Calculated properties

tetragonal AuAlI$_4$ in I$\bar{4}$ / DFT (LDA) (remark: without LO-TO splitting) / top zone-centre optical mode 330 cm^-1
beta-InSe in P6$_3$/mmc, +2% uniaxial deformation along [1$\bar{1}$00], cell otherwise fixed / HSE06+D3 (remark: without LO-TO splitting) / top zone-centre optical mode 226 cm^-1 [experiment: unstrained InSe (P63/mmc): highest zone-centre phonon 227 cm⁻¹ (micro-Raman at room temperature)]
Pb2BO3Br in P321 / DFT (r2SCAN) (remark: without LO-TO splitting) / top zone-centre optical mode 1202 cm^-1
orthorhombic PbSi$_3$CGe$_3$ in Amm2, biaxially strained by +2.25% in the (010) plane, cell otherwise fixed / DFT-PBEsol (remark: without LO-TO splitting) / top zone-centre optical mode 609 cm^-1
tetragonal Nb$_2$Ru in P4/mmm / DFT (r2SCAN) (remark: without LO-TO splitting) / top zone-centre optical mode 246 cm^-1
rhombohedral ordered Mg$_{0.4}$Cd$_{0.6}$Se in R$\bar{3}$m, shear strain of +3.6% between the [1$\bar{1}$00] and [11$\bar{2}$0] directions / DFT (r2SCAN) (remark: without LO-TO splitting) / top zone-centre optical mode 301 cm^-1
orthorhombic CuZnSb in Cmcm / rVV10 (remark: without LO-TO splitting) / top zone-centre optical mode 216 cm^-1
tetragonal ordered GaP$_{0.2}$As$_{0.8}$ in I$\bar{4}$m2, (001) plane strained biaxially by +1.6% / DFT (r2SCAN) (remark: without LO-TO splitting) / top zone-centre optical mode 348 cm^-1
delafossite CuInO2 in R-3m, +1% uniaxial strain along [0001] / DFT-PBEsol (remark: without LO-TO splitting) / top zone-centre optical mode 650 cm^-1 [experiment: unstrained CuInO2 (3-layer polytype, R-3m): highest zone-centre phonon 678 cm⁻¹ (powder, Raman)]
NaH2N in P-421m, -0.5% biaxial strain in the (001) plane / PBEsol+D3(BJ) (remark: without LO-TO splitting) / top zone-centre optical mode 3199 cm^-1 [experiment: unstrained NaH2N (Fddd): highest zone-centre phonon 3258 cm⁻¹ (powder, 295 K, Raman spectroscopy)]
rhombohedral ordered Ga$_{0.4}$Al$_{0.6}$P$_{0.4}$Sb$_{0.6}$ in R3m, 1.5 GPa / DFT (r2SCAN) (remark: without LO-TO splitting) / top zone-centre optical mode 392 cm^-1
rhombohedral WAl$_5$ in R32 / DFT-PBEsol (remark: without LO-TO splitting) / top zone-centre optical mode 405 cm^-1
Ba2AuSb in Fm-3m / PET-OMAD-S (machine-learned potential) (remark: without LO-TO splitting) / top zone-centre optical mode 100 cm^-1
orthorhombic Cs$_2$AuAs in Cmcm, (001) plane strained biaxially by +1.5% / DFT-PBEsol (remark: without LO-TO splitting) / top zone-centre optical mode 204 cm^-1
rocksalt HgS in Fm$\bar{3}$m / DFT (LDA) (remark: without LO-TO splitting) / top zone-centre optical mode 156 cm^-1 [experiment: HgS (P3121): highest zone-centre phonon 342 cm⁻¹ (Raman and infrared spectroscopy)]
rhombohedral CaCdSe$_2$ in R$\bar{3}$m / SevenNet-l3i5 (machine-learned potential) (remark: without LO-TO splitting) / top zone-centre optical mode 191 cm^-1